orthorhombic Fe3Zn (space group Cmmm); DFT (PBEsol) (remark: doubtful); V/N 11.0 Å^3/atom
tetragonal SnO2 (tin dioxide) (space group I4/m); hybrid DFT (HSE06); frequency of the lowest Γ-point optical mode (negative values denote imaginary frequencies) 89.35 cm⁻¹
RbBiTe2 (space group R-3m); PET-OMAD-S (machine-learned potential); C44 19.92 GPa; Voigt-Reuss-Hill Poisson ratio ν_VRH 0.242; v_L (polycrystal) 2.715 km s⁻¹; isotropic aggregate V_S 1.585 km s⁻¹; θ_D from elastic constants 155.8 K
cubic ZrPt7 (space group Fm-3m); MACE-MPA-0 (machine-learned potential); V/N 16.3 Å^3/atom
tetragonal Ta2NbSi2 (space group P4/mbm); PBEsol+DMFT; highest long-lived on-site d-electron moment in the paramagnetic (PM) phase 0.106 μ_B; largest equal-time local magnetic moment of any d shell 1.717 μ_B; mass enhancement factor 1.047
orthorhombic Na4TlI5 (space group Immm); r2SCAN+D4; average electron effective mass 0.89 m0
orthorhombic YNbO4 (yttrium niobate) (space group Cmmm); DFT (PBEsol); V/N 13.1 Å^3/atom; vs experiment: YNbO4 (C2/c): volume 12.36 Å³/atom (diffraction)
tetragonal ScPtAg (space group I4mm); PET-OMat-S (machine-learned potential); V/N 18.1 Å^3/atom
thortveitite-type Sc2Ge2O7 (space group C2/m), +1.5% biaxial strain in the (100) plane; DFT (PBEsol) (remark: without LO-TO splitting); highest Γ-point phonon frequency 983 cm⁻¹
cubic Zn3CdS4 (space group Pm-3m); r2SCAN+D4; DOS within ~0.4 eV of E_F 0.127 states/eV per atom
tetragonal NiAu8 (space group I4/mmm); HSE03; DOS within ~0.2 eV of E_F 0.289 states/eV per atom
MgHgZn2Te4 (space group P3m1), -2% biaxial strain in the (0001) plane; PET-OMat-S (machine-learned potential) (remark: without LO-TO splitting); highest Γ-point phonon frequency 271 cm⁻¹